DFT results

ordered WS0.8Se0.4Te0.8 [Cm], Sb(W) center (next to 3 S, 2 Se and 1 Te), 10% Sb substitution / rev-vdW-DF2 (remark: doubtful: the moment doesn't fit the electron count, so bands are partly filled on this k-mesh) / calculated largest energy gap near the Fermi level: 0.254 eV / calculated ε(lowest unoccupied) − ε(highest occupied): 0.000 eV
WZ GaAs, neutral Li(i) center, supercell of 36 atoms / PBE / calculated largest energy gap near the Fermi level: 0.616 eV / calculated ε(lowest unoccupied) − ε(highest occupied): 0.000 eV [experiment: undoped GaAs (zincblende, F-43m): band gap = 1.43 eV]
Mg6S5Se [P3m1], neutral S(i) center, supercell of 36 atoms / HSE06@PBE / calculated largest energy gap near the Fermi level: 3.298 eV / calculated ε(lowest unoccupied) − ε(highest occupied): 3.298 eV
InGaZnO4 [R3m], neutral In vacancy, 28-atom cell / HSEsol / calculated largest energy gap near the Fermi level: 1.625 eV / calculated ε(lowest unoccupied) − ε(highest occupied): 0.000 eV / net μ_spin per cell: 3 Bohr magnetons / largest atomic spin magnetic moment: 0.535 Bohr magnetons [experiment: undoped InGaZnO4 (R-3m): band gap = 3.27 eV (powder, optical gap)]
ordered Sn0.5Si0.25Ge0.25C [P-4m2], In(Sn) center, 1 out of 8 / r2SCAN / calculated largest energy gap near the Fermi level: 1.316 eV / calculated ε(lowest unoccupied) − ε(highest occupied): 0.000 eV
GaInO3 [R32] / PBEsol / calculated largest energy gap near the Fermi level: 1.302 eV / calculated ε(lowest unoccupied) − ε(highest occupied): 1.302 eV [experiment: GaInO3 (β-Ga2O3 type, C2/m): band gap = 3.3 eV (approximate)]
CdZn2Se3 [P3m1] / PBE0@PBE / calculated largest energy gap near the Fermi level: 2.413 eV / calculated ε(lowest unoccupied) − ε(highest occupied): 2.413 eV
Sb2Te3, neutral Sb(Te) center (3-fold site) in a sheet, supercell of 35 atoms / HSE06 / calculated largest energy gap near the Fermi level: 0.799 eV / calculated ε(lowest unoccupied) − ε(highest occupied): 0.000 eV / largest atomic spin magnetic moment: 0.071 Bohr magnetons
stishovite (SiO2) / HSE06@PBE / calculated largest energy gap near the Fermi level: 7.520 eV / calculated ε(lowest unoccupied) − ε(highest occupied): 7.520 eV [experiment: optical gap = 8.75 eV (single crystal, 290 K, optical absorption threshold)]
SnSSe [P-3m1], -0.8% biaxial strain in the (0001) plane, indexed on the ordered cell / PBE+D3(BJ)-ATM / calculated largest energy gap near the Fermi level: 0.744 eV / calculated ε(lowest unoccupied) − ε(highest occupied): 0.744 eV [experiment: SnSSe (alloy, P-3m1): band gap = 1.59 eV (nanostructure, diffuse reflectance)]
ordered WS1.25Se0.75 [P1], neutral S(Se) center (site 3 of 3), supercell of 24 atoms / HSE06@PBE / calculated largest energy gap near the Fermi level: 1.350 eV / calculated ε(lowest unoccupied) − ε(highest occupied): 1.350 eV
Li3Cl2Br [C2/m], S substituting for Br, 1 in 5 / HSE06@PBE / calculated largest energy gap near the Fermi level: 4.366 eV / calculated ε(lowest unoccupied) − ε(highest occupied): 1.919 eV / net μ_spin per cell: 1 Bohr magnetons / largest atomic spin magnetic moment: 0.386 Bohr magnetons
cotunnite-type SnCl2 [Pnma] / r²SCAN+rVV10 / calculated largest energy gap near the Fermi level: 3.388 eV / calculated ε(lowest unoccupied) − ε(highest occupied): 3.388 eV [experiment: band gap = 3.9 eV (300 K, diffuse reflectance)]
MgSnN2 [P3m1] / LAK / calculated largest energy gap near the Fermi level: 0.332 eV / calculated ε(lowest unoccupied) − ε(highest occupied): 0.332 eV [experiment: MgSnN2 (alloy, Fm-3m): band gap = 2.3 eV]
ordered Ge1.5Si1.5N4 [Imm2], B(Ge) center (6-fold site), 1 out of 6 / PBE0 (remark: doubtful: the k-mesh, or the interpolation on it, may be too coarse) / calculated largest energy gap near the Fermi level: 2.164 eV / calculated ε(lowest unoccupied) − ε(highest occupied): 0.000 eV
ordered W0.75Mo0.25S2 [Pmm2], neutral S(W) center (site 2 of 3), supercell of 24 atoms / PBEsol / calculated largest energy gap near the Fermi level: 0.314 eV / calculated ε(lowest unoccupied) − ε(highest occupied): 0.000 eV [experiment: W0.75Mo0.25S2 (alloy, P63/mmc): band gap = 2.27 eV (1 layer, 300 K, scanning tunnelling spectroscopy)]
gamma-CuI [F-43m] / B3LYP / calculated largest energy gap near the Fermi level: 3.217 eV / calculated ε(lowest unoccupied) − ε(highest occupied): 3.217 eV [experiment: band gap = 2.95 eV (sphalerite, 298 K, direct)]
ordered Al1.5In0.5BN3 [P1], O(N) center (site 4 of 6), 16.7% O substitution / rSCAN / calculated largest energy gap near the Fermi level: 1.628 eV / calculated ε(lowest unoccupied) − ε(highest occupied): 0.000 eV
marcasite-type OsP2 / PBEsol / calculated largest energy gap near the Fermi level: 0.749 eV / calculated ε(lowest unoccupied) − ε(highest occupied): 0.749 eV [experiment: band gap = 1.2 eV (C18)]
15R-ZnS / PBEsol / calculated largest energy gap near the Fermi level: 2.113 eV / calculated ε(lowest unoccupied) − ε(highest occupied): 2.113 eV [experiment: ZnS (β (cubic)): band gap = 3.6 eV (direct)]
rutile GeO2, Sb(Ge) center, 25% Sb substitution / r²SCAN+rVV10 / calculated largest energy gap near the Fermi level: 0.768 eV / calculated ε(lowest unoccupied) − ε(highest occupied): 0.000 eV [experiment: undoped GeO2 (rutile, P42/mnm): band gap = 4.68 eV (10 K, optical absorption)]
ferroelectric TaLiO3, neutral O(i) center, supercell of 40 atoms / LDA / calculated largest energy gap near the Fermi level: 2.982 eV / calculated ε(lowest unoccupied) − ε(highest occupied): 2.982 eV [experiment: undoped TaLiO3 (R3c): band gap = 4.8 eV (powder, UV-vis diffuse reflectance)]
ordered Sc0.75Ga0.25N [R-3m], Hg(Ga) center, 1 out of 4 / PBE / calculated largest energy gap near the Fermi level: 0.339 eV / calculated ε(lowest unoccupied) − ε(highest occupied): 0.000 eV
ordered Sn0.25Si0.75C [P-43m] / HSE06@PBE / calculated largest energy gap near the Fermi level: 2.549 eV / calculated ε(lowest unoccupied) − ε(highest occupied): 2.549 eV
Ta2O5 [Cmmm], Cl(O) center (site 1 of 3), 20% Cl substitution / r2SCAN / calculated largest energy gap near the Fermi level: 2.743 eV / calculated ε(lowest unoccupied) − ε(highest occupied): 0.000 eV [experiment: undoped Ta2O5 (phase not stated): band gap = 4.0 eV (approximate)]
GeSi2O6 [C2], N(O) center (site 1 of 3), 2.78% N substitution / HSE06@PBE (remark: doubtful) / calculated largest energy gap near the Fermi level: 3.108 eV
ordered BeZn0.5Cd1.5Te3 [P1] / r2SCAN / calculated largest energy gap near the Fermi level: 1.842 eV / calculated ε(lowest unoccupied) − ε(highest occupied): 1.842 eV
ordered Ge0.5Si2.5N4 [I-4], S(N) center (next to 1 Ge and 2 Si), 6.25% S substitution / mBJ / calculated largest energy gap near the Fermi level: 2.390 eV / calculated ε(lowest unoccupied) − ε(highest occupied): 0.000 eV
ordered Mg0.5Zn0.5Te [P3m1], In(Zn) center, 11.1% In-doped, under -0.8% (0001) epitaxial strain / r²SCANh / calculated largest energy gap near the Fermi level: 1.411 eV / calculated ε(lowest unoccupied) − ε(highest occupied): 0.058 eV / net μ_spin per cell: 1 Bohr magnetons / largest atomic spin magnetic moment: 0.226 Bohr magnetons
InP [I-4m2], under +2% of biaxial strain in the (001) plane / LAK / calculated largest energy gap near the Fermi level: 1.442 eV / calculated ε(lowest unoccupied) − ε(highest occupied): 1.442 eV [experiment: unstrained InP (cubic (-43m), F-43m): band gap = 1.35 eV]
Cd3S2Se [P3m1] / LDA / calculated largest energy gap near the Fermi level: 0.408 eV / calculated ε(lowest unoccupied) − ε(highest occupied): 0.408 eV
cubic TiSrO3, Ba(Sr) center, 1 out of 8 / AM05 / calculated largest energy gap near the Fermi level: 1.738 eV / calculated ε(lowest unoccupied) − ε(highest occupied): 1.738 eV [experiment: undoped TiSrO3 (perovskite, Pm-3m): band gap = 3.3 eV]